Computed values

Calculations on C2 Si1 Ta1 (P6₃mc, #186) (-1.5% uniaxial strain along [1-100]) with GGA-PBEsol yield a mean ε_trans of 0.353 %.
Calculations on 24R-SiC (R3m) (at 3 GPa) with DFT-LDA yield a volume per atom of 10.1 Å3/atom. In the lab, SiC (24-layer polytype, R3m) at ambient pressure shows a volume of 10.37 Å³/atom (diffraction).
Calculations on Al3 Ga1 In2 N6 (P3m1, #156) with r²SCAN yield an average electron effective mass of 0.20 m₀.
Calculations on Ge1 N4 Sn2 (P2₁/m, #11) with r²SCAN yield a calculated smallest direct gap of 0.979 eV.
With vdW-DF2, we obtain for alpha-SnS (Pnma) a calculated band gap E_g of 1.31 eV. In the lab, it shows a band gap of 1.05 eV (alpha-SnS, orthorhombic Pnma).
With optB88-vdW, we obtain for Cs1 O8 P2 Sb1 (P3̄, #147) (+1.6% uniaxial strain along [0001]) a volume per atom of 15.9 Å3/atom. As measured, unstrained Cs1 O8 P2 Sb1 (P-3) has a volume of 15.50 Å³/atom (293 K, diffraction).
Calculations on Al2 As1 N1 O8 (P222, #16) with SevenNet-0+D3(BJ) (machine-learned potential) yield a ΔE_f of -1.30 eV/atom.
Calculations on wurtzite BP (P63mc) with HSE yield a calculated band gap E_g of 1.70 eV. In experiments on BP (F-43m), the band gap is 2.0 eV (298 K).